crystal  symmetry  functional  result  experiment
SrCa2Sb2  P-3m1  r2SCAN+rVV10  shear modulus μ 19 GPa; elastic modulus (E) 48 GPa  -
Ta2VO6  P42/mnm  HSE06  mean atomic volume 12 Å^3/atom  volume = 11.05 Å³/atom (diffraction)